Calculated properties

| Compound | Symmetry | System | Method | Remark | Result | lab value |
|---|---|---|---|---|---|---|
| K5NaSe3 | P-62m, No. 189 | - | SevenNet-l3i5 (machine-learned potential) | - | formation energy -0.97 eV per atom | - |
| CdHgSSe | Pmm2, No. 25 | (001) in-plane biaxial strain of +1.2% | PBE | - | volume 28.6 Å³ per atom | - |
| Ge6SeTe5 | Cm, No. 8 | (001) in-plane biaxial strain of -1% | r2SCAN | - | lattice constant a 7.661 Å; lattice constant b 4.109 Å; lattice constant c 20.60 Å; density 5.912 g/cm³; mean distance to the nearest neighbour 2.757 Å; shortest distance from Ge to its first shell of neighbours 2.619 Å | - |
| body-centered cubic Mg | - | - | rev-vdW-DF2 | doubtful | mean Fermi velocity 12.80 10⁵ m/s | - |
| PdCo3GeSi3 | R3, No. 146 | (0001) in-plane biaxial strain of -1% | vdW-DF-C09 | - | density of states within about 0.2 eV of the Fermi level 0.440 states/eV per atom | - |
| ordered Si0.5Sn0.5 | Pmma, No. 51 | - | PBE | without LO-TO splitting | highest zone-center phonon 385 cm⁻¹ | - |
| FePdNi6 | P4/mmm, No. 123 | (001) in-plane biaxial strain of +1.5% | EAM (force field) | - | energy relative to the unstrained cell 2.257 meV/atom; mean in-plane stress, positive in tension 1.958 GPa | - |
| ZnS | P3m1, No. 156 | (0001) in-plane biaxial strain of +1.2% | PBE | - | volume 20.5 Å³ per atom | unstrained ZnS (4-layer polytype, P63mc): volume = 19.81 Å³/atom (diffraction) |